First-principles data

Task: estimate the HSE06 hybrid DFT result for the CuGaO4Sn2(100) surface [#12] (thickness t = 16.9 Å).
Answer: surface energy 0.16 J/m2

Task: estimate the HSEsol result for an atomically thin sheet of NbPtS2Se2 [#6] (2-layer slab).
Answer: calculated band gap 0.00 eV

Q: What does PBEsol+D3 give for the Cd5SSe2Te2(010) surface [#8] (thickness t = 4.4 Å) (remark: doubtful: it includes the strain energy of another functional's geometry)?
A: The surface energy is 0.42 J/m2.

Task: estimate the PET-OMat-S (machine-learned potential) result for AlNiRhY2 [#44].
Answer: lowest optical phonon at the zone centre (negative if imaginary) 105.7 cm⁻¹

Q: What does rVV10 give for a neutral S interstitial in Sn4GeSSe9 [P1] (30-atom cell, from the pure elements)?
A: The formation energy is 0.71 eV.

Q: What does DFT (PBEsol) give for Al3Ga2InN12Sc6 [#2]?
A: The volume is 10.3 Å³/atom.

Task: estimate the DFT (PBEsol) result for AgAl5Ti4 [#123].
Answer: density of states within about 0.2 eV of the Fermi level 0.744 states/eV per atom, shear modulus (Hill average) 61.04 GPa, Young's modulus (Hill average) 156.4 GPa, elastic constant C11 207.4 GPa, elastic constant C12 53.44 GPa and elastic constant C13 98.41 GPa

Q: What does TASK give for MgScAg2F7 [Imm2]?
A: The calculated widest gap near the Fermi level is 3.882 eV and the calculated gap between filled and empty levels is 3.882 eV.

Q: What does DFT-LDA give for a Sn_W center in tungstenite (tungsten disulfide) [#194] (sublattice concentration 1/8) (remark: doubtful: it includes the strain energy of another functional's geometry)?
A: The substitution energy is 5.48 eV.

Q: What does r2SCAN meta-GGA give for a neutral Nb-on-Hf antisite in Hf2NbAl [Cmcm] (32-atom cell)?
A: The mean outward shift of the defect site's first shell of neighbours is -0.030 Å and the largest shift of a host atom is 0.074 Å.

Task: estimate the DFT (PBEsol) result for a Hg_Au center in AuPd3Zn4 [#123] (sublattice concentration 1/4).
Answer: substitution energy 0.62 eV

Task: estimate the r2SCAN meta-GGA result for BrHK2O [#11].
Answer: calculated band gap 4.28 eV

Q: What does optB88-vdW give for a V_Sb^× center (4-fold site) in Ba2Pd4Sb3Sc [#115] (30-site supercell)?
A: The density of states within about 0.4 eV of the Fermi level is 0.638 states/eV per atom.

Task: estimate the DFT-LDA result for the InPd2Zr(110) surface [#123] (thickness t = 4.8 Å).
Answer: density of states within about 0.2 eV of the Fermi level 0.892 states/eV per atom

Task: estimate the r2SCAN meta-GGA result for a Co_Pd^× center in CoNi2Pd [#8] (36-atom supercell, referenced to the pure elements).
Answer: formation energy -0.16 eV

Task: estimate the HSE06 hybrid DFT result for the (110) surface of MgNi2Al [Fm-3m] (4.1 Å film).
Answer: work function 3.81 eV

Q: What does MGGAC give for a Ni_Co center in AlCo2Mn [#225] (12.5% Ni substitution)?
A: The density of states within about 0.4 eV of the Fermi level is 0.562 states/eV per atom, the spin polarisation near the Fermi level is 25.25 %, the net spin moment of the cell is 17.38 μB and the largest spin moment on one atom is 3.123 μB.

Q: What does r2SCAN meta-GGA give for a Sr_Ba^× center in BaSrTe2 [#123] (32-atom supercell, referenced to the pure elements)?
A: The formation energy is 0.09 eV.

Task: estimate the r2SCAN meta-GGA result for CSSeY4 [#74].
Answer: mean distance from Se to its 6 nearest neighbours 2.766 Å

Task: estimate the SG4 result for Ge2NiPd [#31].
Answer: density of states within about 0.4 eV of the Fermi level 0.322 states/eV per atom

Q: What does HSE06 hybrid DFT give for Cd4O2Rb4S3Se [#1]?
A: The density is 4.501 g/cm³, the mean distance to the nearest neighbour is 2.496 Å, the lattice constant a is 6.899 Å, the lattice constant b is 7.407 Å, the lattice constant c is 8.434 Å and the mean distance from Se to its 3 nearest neighbours is 2.714 Å.

Q: What does MGGAC give for the Ag2Pt(10-11) surface [#164] (thickness t = 11.4 Å)?
A: The work function is 4.54 eV.

Task: estimate the r2SCAN meta-GGA result for La6Sb5Se [#12] (remark: doubtful).
Answer: density of states within about 0.4 eV of the Fermi level 0.241 states/eV per atom

Q: What does MGGAC give for Ruddlesden–Popper Li2O7SrTa2 [#139]?
A: The calculated widest gap near the Fermi level is 2.832 eV and the calculated gap between filled and empty levels is 2.832 eV.
As measured, it has a band gap of 3.9 eV (powder, diffuse reflectance).

Task: estimate the WC result for a La_Y center in AuSiY [#186] (sublattice concentration 1/8).
Answer: density of states within about 0.4 eV of the Fermi level 0.444 states/eV per atom

Q: What does DFT (PBEsol) give for a Nb_Ba center in rhombohedral double perovskite Ba2BiO6Ta (sublattice concentration 1/6) (remark: doubtful)?
A: The substitution energy is 3.70 eV.

Task: estimate the r2SCAN meta-GGA result for the (11-20) surface of Mn2ZnC [R-3m] (4.2 Å film) (remark: doubtful).
Answer: surface energy 2.04 J/m2

Task: estimate the EAM (force field) result for Co4FePd4Pt [#25].
Answer: shear modulus (Hill average) 62.97 GPa, Young's modulus (Hill average) 170.5 GPa, highest zone-centre vibration of the computed cell 256.9 cm⁻¹, energy of mixing from FeCo4Pt5 and FeCo4Pd5 in the Pmmm structure 3.196 meV/atom, Poisson's ratio (Hill average) 0.354 and longitudinal speed of sound in a polycrystal 4.910 km/s

Task: estimate the r2SCAN meta-GGA result for AuLa8Zn2 [#12].
Answer: formation energy -0.28 eV/atom

Q: What does HSE06 hybrid DFT give for AlIn3O8Zn2 [#166]?
A: The lattice constant a is 6.207 Å and the lattice constant c is 14.98 Å.

Task: estimate the r2SCAN meta-GGA result for an atomically thin sheet of SnTe (tin(II) telluride) [#62] (1L).
Answer: calculated band gap 0.95 eV
In the lab, SnTe (ferroelectric distorted rock salt, 1 unit cell thick, Fm-3m) shows a band gap of 1.5 eV (few layers, film, 0.63 nm, (001) face, 4.7 K, scanning tunneling spectroscopy).

Task: estimate the DFT (PBEsol) result for Cu2InSSe2 [#9].
Answer: volume 21.3 Å³/atom